{"compound": "trigonal La3C2", "space_group": "P-3m1", "method": "PBEsol", "bulk modulus [GPa]": 38}
{"compound": "tetragonal Li2BaHfO4", "space_group": "I-42m", "method": "MGGAC", "mean electron mass [electron masses]": 0.61}
{"compound": "PbSnSSe", "space_group": "R-3m", "system": "-3% biaxial strain in the (0001) plane", "method": "r2SCAN", "strain normal to the (0001) plane [%]": 3.061}
{"compound": "Sn4SiGe3", "space_group": "Pmm2", "method": "GFN1-xTB (tight binding)", "remark": "without LO-TO splitting", "top optical phonon [cm⁻¹]": 300}
{"compound": "rhombohedral Ba2Cu3", "space_group": "R-3m", "method": "MACE-MPA-0 (machine-learned potential)", "volume [Å³ per atom]": 29.6}
{"compound": "CaNiSi2", "space_group": "R-3m", "method": "PBEsol", "resistivity times mean free path, ρλ (mean over directions) [10⁻¹⁶ Ω m²]": 15.24, "resistivity times mean free path, ρλ (in the basal plane) [10⁻¹⁶ Ω m²]": 13.40, "resistivity times mean free path, ρλ (along c) [10⁻¹⁶ Ω m²]": 21.03, "Poisson's ratio (Hill average)": 0.258, "longitudinal speed of sound in a polycrystal [km/s]": 6.529, "transverse speed of sound in a polycrystal [km/s]": 3.731}
{"compound": "orthorhombic Al3P2As", "space_group": "Pmn21", "method": "PBEsol", "bulk modulus [GPa]": 82}
{"compound": "rhombohedral SrSnSe2", "space_group": "R-3m", "method": "PET-OMat-S (machine-learned potential)", "bulk modulus [GPa]": 44}
{"compound": "tetragonal Y3Ru2Ni", "space_group": "P4/mmm", "system": "(110)-plane biaxial strain: +2%", "method": "r2SCAN", "density of states within about 0.2 eV of the Fermi level [states/eV per atom]": 0.434, "energy relative to the unstrained cell [meV/atom]": 7.913, "mean in-plane stress, positive in tension [GPa]": 3.114}
{"compound": "monoclinic KH2N", "space_group": "Cm", "method": "PET-OMat-S (machine-learned potential)", "highest zone-centre vibration of the computed cell [cm⁻¹]": 3361}
{"compound": "trigonal Ti3Zn2Ga", "space_group": "P-3m1", "method": "HSE06", "remark": "doubtful: it includes the strain energy of another functional's geometry", "energy of formation [eV per atom]": -0.27}
{"compound": "tetragonal Zr2FeIn", "space_group": "P4/mmm", "method": "HSE06", "remark": "doubtful: it relaxed to a cell whose proportions differ from the given one's by over 8%", "lowest optical phonon at the zone centre (negative if imaginary) [cm⁻¹]": -258.6}
{"compound": "monoclinic Cu3Sn4", "space_group": "C2/m", "method": "mTASK", "density of states within about 0.2 eV of the Fermi level [states/eV per atom]": 0.324}
{"compound": "monoclinic Li2MgZrSe4", "space_group": "P2/m", "method": "r2SCAN", "hole mass (harmonic mean over directions) [m_e]": 0.472}
{"compound": "In3AlO6", "space_group": "P-6m2", "method": "rSCAN", "mean electron mass [electron masses]": 0.24}
{"compound": "body-centered cubic V", "method": "r2SCAN", "density of states within about 0.2 eV of the Fermi level [states/eV per atom]": 1.689, "mean Fermi velocity [10⁵ m/s]": 4.116, "Drude plasma energy (mean over directions) [eV]": 8.197, "resistivity times mean free path, ρλ (mean over directions) [10⁻¹⁶ Ω m²]": 3.541, "expt.": "plasma energy = 4.9 eV (295 K, Drude fit)"}